| compound | symmetry | system | method | remark | result | lab value |
|---|---|---|---|---|---|---|
| MgSrSCl2 | P2/m | - | rev-vdW-DF2 | - | orientationally averaged effective hole mass (harmonic average) 1.099 m0 | - |
| LaCa3NP2 | Immm | - | PBEsol | doubtful | orientationally averaged effective hole mass (harmonic average) 0.476 m0 | - |
| Ca3P2O8 | Cmce | - | PBEsol | - | orientationally averaged effective hole mass (harmonic average) 2.829 m0 | - |
| Al3InSbAs3 | P3m1 | - | r2SCAN | - | orientationally averaged effective hole mass (harmonic average) 0.248 m0; polycrystalline shear modulus in the Voigt-Reuss-Hill approximation 35.70 GPa; Young's modulus (Voigt–Reuss–Hill average) 90.46 GPa; c11 115.8 GPa; c12 43.21 GPa | - |
| Mg2Cd2ZnS5 | Cm | - | LDA | doubtful | orientationally averaged effective hole mass (harmonic average) 0.482 m0 | - |
| BeCd2S2Se | Imm2 | - | LDA | - | orientationally averaged effective hole mass (harmonic average) 0.303 m0 | - |
| SnCdNa2SSe3 | Cm | - | PBEsol | doubtful | orientationally averaged effective hole mass (harmonic average) 1.143 m0 | - |
| InSbS3Se | P1 | - | rSCAN | - | orientationally averaged effective hole mass (harmonic average) 1.145 m0 | - |
| Zn2HgCdMg4Se8 | Pm | - | PBEsol | - | orientationally averaged effective hole mass (harmonic average) 0.294 m0 | - |
| TiAl2BaO6 | P4/mmm | lattice parameters set to BaAl2HfO6 values | PBEsol | - | orientationally averaged effective hole mass (harmonic average) 1.734 m0 | - |
| NbAlPb2O6 | Fm-3m | - | r2SCAN | - | orientationally averaged effective hole mass (harmonic average) 0.454 m0; polycrystalline shear modulus in the Voigt-Reuss-Hill approximation 99.21 GPa; Young's modulus (Voigt–Reuss–Hill average) 253.4 GPa; c11 294.7 GPa; c12 137.1 GPa | - |
| Cu2B2S3Se | Pc | - | PBEsol | - | orientationally averaged effective hole mass (harmonic average) 0.451 m0; E − E(C2 order, 50% unlike pairs) 3.223 meV per atom | - |
| CdMgS2 | Amm2 | - | r2SCAN | doubtful | orientationally averaged effective hole mass (harmonic average) 1.089 m0 | - |
| RhKS2 | R3m | - | r2SCAN+rVV10 | - | orientationally averaged effective hole mass (harmonic average) 1.365 m0 | - |
| Cd4PbSe5 | Imm2 | -4.5% uniaxial strain parallel to [001] | r2SCAN | doubtful | orientationally averaged effective hole mass (harmonic average) 3.652 m0 | - |
| BaHOBr | P6_3mc | - | PBEsol | doubtful: two programs disagree under PBEsol | orientationally averaged effective hole mass (harmonic average) 2.947 m0 | - |
| 2H-WSe2 | - | - | LDA | - | orientationally averaged effective hole mass (harmonic average) 0.886 m0 | WSe2 (single layer, P63/mmc): hole mass = 0.54 m_e (monolayer, film, ARPES) |
| MgZrCoIn | F-43m | on the lattice of MgZrIrIn | PBEsol | - | orientationally averaged effective hole mass (harmonic average) 1.106 m0; polycrystalline shear modulus in the Voigt-Reuss-Hill approximation 37.48 GPa; Young's modulus (Voigt–Reuss–Hill average) 98.62 GPa; c44 51.58 GPa; Poisson's ratio (Hill) 0.316 | - |
| cubic TaKO3 | - | -2% biaxial strain parallel to (110) | r2SCAN | doubtful | orientationally averaged effective hole mass (harmonic average) 1.446 m0 | - |
| TiCdAg2SSe3 | Amm2 | - | r2SCAN | - | orientationally averaged effective hole mass (harmonic average) 0.652 m0 | - |
| Sr3Nb2O8 | R-3m | - | HSE06 | doubtful | orientationally averaged effective hole mass (harmonic average) 2.096 m0 | - |
| CaCdOS | P63mc | - | PBEsol+D3(BJ) | - | orientationally averaged effective hole mass (harmonic average) 0.507 m0; polycrystalline shear modulus in the Voigt-Reuss-Hill approximation 30.58 GPa; Young's modulus (Voigt–Reuss–Hill average) 81.21 GPa; c11 122.2 GPa; c12 59.45 GPa | - |
| C2H5N11O2 | P-1 | - | r2SCAN+D3(BJ) | doubtful | orientationally averaged effective hole mass (harmonic average) 8.857 m0 | - |
| Ge2Bi2S5 | - | isolated sheet, lattice parameters set to Ge2Bi2Se5 values | LDA | - | orientationally averaged effective hole mass (harmonic average) 0.707 m0 | - |
| CaAsP2 | P-1 | - | PBEsol | doubtful: it relaxed to a cell whose proportions differ from the given one's by over 8% | orientationally averaged effective hole mass (harmonic average) 0.359 m0; polycrystalline shear modulus in the Voigt-Reuss-Hill approximation 30.99 GPa; Young's modulus (Voigt–Reuss–Hill average) 78.22 GPa; Poisson's ratio (Hill) 0.262; polycrystalline longitudinal sound velocity 5.216 km/s | - |
| Zn4P6N12S | I-43m | - | PBEsol | doubtful | orientationally averaged effective hole mass (harmonic average) 1.962 m0 | - |
| Ti2BiNaO6 | R3 | -1.2% biaxial strain parallel to (0001) | LDA | doubtful | orientationally averaged effective hole mass (harmonic average) 2.268 m0 | - |
| KHSe | P2_1/m | - | PBEsol | - | orientationally averaged effective hole mass (harmonic average) 0.720 m0; polycrystalline shear modulus in the Voigt-Reuss-Hill approximation 5.96 GPa; Young's modulus (Voigt–Reuss–Hill average) 15.61 GPa; Poisson's ratio (Hill) 0.309; polycrystalline longitudinal sound velocity 2.840 km/s | - |
| Nb2GeO6 | C2/c | - | PBEsol | - | orientationally averaged effective hole mass (harmonic average) 1.286 m0 | - |
| Au2BaGeS2Se2 | P2_12_12 | lattice parameters set to SrAu2GeS2Se2 values | mBEEF | - | orientationally averaged effective hole mass (harmonic average) 0.677 m0 | - |
| TiSn2SSe5 | P3m1 | on the lattice of HfSn2SSe5 | LDA | doubtful: the gap is so narrow that the bands may be inverted | orientationally averaged effective hole mass (harmonic average) 0.832 m0 | - |
| C10H4N4S4 | P2_1/c | at 6 GPa | r2SCAN+rVV10 | - | orientationally averaged effective hole mass (harmonic average) 0.722 m0 | - |